How well do first-principles methods describe C12H8Cl2FeO4S8 (P-1)?

Volume
- experiment: 14.22 Å³/atom (170 K, diffraction)
- calculated, r2SCAN+rVV10: 13.95 Å³/atom